formula	symmetry	experiment	functional	result
HfPt₆Zn₅	Cmmm, #65	-	r2SCAN	imaginary part of the interband dielectric function at 3 eV 15; imaginary part of the interband dielectric function at 5 eV 8.2
Mg4Pt2Ga3	C2/m	-	r2SCAN	N(E_F) including spin-orbit coupling 0.25 per eV per atom
Sc2Ni9Cu	P4/mmm	-	r2SCAN	D(E_F) 0.84 per eV per atom
wolframite-type iron orthovanadate	P2/c, #13	-	r2SCAN+U	electron effective mass m* 4.00 m₀
Ag₆InF₁₂	R3̄, #148	-	r2SCAN	electron mass m* in the basal (ab) plane 6.8 m₀; electron effective mass along c 12 m₀
Tl₃Bi₂InS₆	C2/m, #12	-	r2SCAN + SOC	r2SCAN+SOC band gap 0.86 eV
NiPt(BO₃)₂	R3̄, #148	-	r2SCAN+U	Ni spin moment magnitude (with SOC) 1.73 Bohr magnetons; total m_s (with SOC) 2.00 μB per formula unit
KLuS₂ (potassium lutetium sulfide)	R3̄m, #166	-	r2SCAN	band gap pressure coefficient -54.3 meV/GPa; calculated volumetric deformation potential of the energy gap 2.70 eV; calculated dE_g^dir/d ln V 2.51 eV; modulus of hydrostatic compression 49.7 GPa
Eu₄Mg₃H₁₄	P6̄2m, #189	-	r2SCAN	splitting between the top valence band and the next same-spin band 0.00 eV; separation of the valence-band edges of the two spin channels 2.47 eV
SrMg₂In₂	I4/mmm, #139	-	r2SCAN	Fermi-level DOS projected onto Sr 4d orbitals (per eV per Sr atom) 0.51; Fermi-level DOS projected onto In 5s orbitals (per eV per In atom) 0.035; Fermi-level DOS projected onto In 5p orbitals (per eV per In atom) 0.92
NiSbO₄	Imma, #74	-	r2SCAN+U	hole effective mass along [001] 1.1 m₀; hole mass along the b-axis 2.8 m₀; effective mass of holes in the a direction 3.2 m₀
honeycomb sodium iridate	-	bulk modulus 100.6 GPa (single crystal, Murnaghan refit)	r2SCAN	rigidity modulus 54.2 GPa; modulus of elasticity in tension 139 GPa; transverse contraction ratio 0.29; density ρ 7.03 g cm⁻³; modulus of hydrostatic compression 105 GPa; universal anisotropy 0.46
Y₃CrGa₃Ge₂	P6̄2m, #189	-	r2SCAN	shortest Cr–Ga distance 2.69 Å; shortest Ga–Ge distance 2.73 Å; shortest Y–Cr distance 2.90 Å
Hf₆AuGa	Pm3̄, #200	-	r2SCAN	D(E_F) 0.85 per eV per atom
Am₂Ti₂O₅S₂	I4/mmm, #139	-	r2SCAN	L* 53; CIELAB a* -2; b* value 1; CIELAB chroma C* 2
Cs2AgP	Cmcm	-	r2SCAN+rVV10	Cs 5p electron count per atom (filled states) 5.9; DOS-weighted average of E − E_VBM over occupied Cs 5p states -9.84 eV; Ag 4d electron count per atom (filled states) 9.8; DOS-weighted average of E − E_VBM over occupied Ag 4d states -4.22 eV; P 3p electron count per atom (filled states) 4.6; DOS-weighted average of E − E_VBM over occupied P 3p states -1.20 eV
RbAgHgSe₂	C2/m, #12	-	r2SCAN+rVV10	average volume per atom 29.3 A^3/atom
ordered YTe₀.₅Se₀.₅	R3m, #160	-	r2SCAN+rVV10	rigidity modulus 44.0 GPa; modulus of elasticity in tension 111 GPa; transverse contraction ratio 0.26; density ρ 6.08 g cm⁻³; modulus of hydrostatic compression 75.8 GPa; universal anisotropy 0.65
NdScGe	I4/mmm, #139	-	r2SCAN	Nd 5d electron count per atom (filled states) 2.2; occupied Nd 5d band center relative to the Fermi level -1.61 eV; Sc 3d electron count per atom (filled states) 1.8; occupied Sc 3d band center relative to the Fermi level -1.47 eV; Ge 4s electron count per atom (filled states) 1.4; occupied Ge 4s band center relative to the Fermi level -8.27 eV
Ni₂AgGa₂	P4/mbm, #127	-	r2SCAN	Fermi-level DOS projected onto Ni 3d orbitals (per eV per Ni atom) 0.66; Fermi-level DOS projected onto Ag 4d orbitals (per eV per Ag atom) 0.058; Fermi-level DOS projected onto Ga 4s orbitals (per eV per Ga atom) 0.031; Fermi-level DOS projected onto Ga 4p orbitals (per eV per Ga atom) 0.29
Sr₂CoAsN	P4/mmm, #123	-	r2SCAN	average volume per atom 21.3 A^3/atom
NpFe₂Ge₂	C2/m, #12	-	r2SCAN	N(E_F) including spin-orbit coupling 0.55 per eV per atom
Ca2ZnCrN4	Pmn21	-	r2SCAN	average Bader charge of Ca 1.51 e; average Bader charge of Zn 1.07 e; average Bader charge of Cr 1.78 e; average Bader charge of N -1.47 e
C₈H₇BrN₂	P2₁/c, #14	-	r2SCAN+rVV10	energy above hull (E_hull) 285 meV atom⁻¹; cohesion energy 4.95 eV per atom; density ρ 1.84 g cm⁻³